{"formula": "Nb2Cr3Fe", "sg": "R-3m", "xc": "optPBE-vdW", "magnetization M [μB/atom]": 0.2}
{"formula": "LaMnPtGe2", "sg": "I-4m2", "case": "(001)-plane biaxial strain: -3%", "xc": "DFT-r2SCAN", "magnetization M [μB/atom]": 0.0}
{"formula": "V3FeAl2C2", "sg": "P3m1", "case": "+1% biaxial strain in the (0001) plane", "xc": "DFT-r2SCAN", "magnetization M [μB/atom]": 0.2}
{"formula": "NiRu", "sg": "Pm-3m", "case": "at the lattice parameters of NiFe", "xc": "WC", "magnetization M [μB/atom]": 0.0}
{"formula": "NbCoSe2", "sg": "P-4m2", "case": "under biaxial strain of +3.6% in the (001) plane, other dimensions fixed", "xc": "r²SCAN+rVV10", "magnetization M [μB/atom]": 0.1}
{"formula": "TaCo", "sg": "R-3m", "xc": "r²SCAN+SOC", "magnetization M [μB/atom]": 0.8}
{"formula": "Cu2Sb-type MnAlGe", "sg": "P4/nmm", "case": "-2.25% biaxial strain in the (001) plane", "xc": "PBEsol+SOC", "magnetization M [μB/atom]": 0.6, "experimental value": "MnAlGe (P4/nmm): net moment = 0.567 μB/atom (extrapolated to 0 K, by magnetisation measurements, on a single crystal)"}
{"formula": "FePd6Ni2", "sg": "Fmmm", "case": "(001)-plane biaxial strain: -1.2%", "xc": "BEEF-vdW", "magnetization M [μB/atom]": 0.7}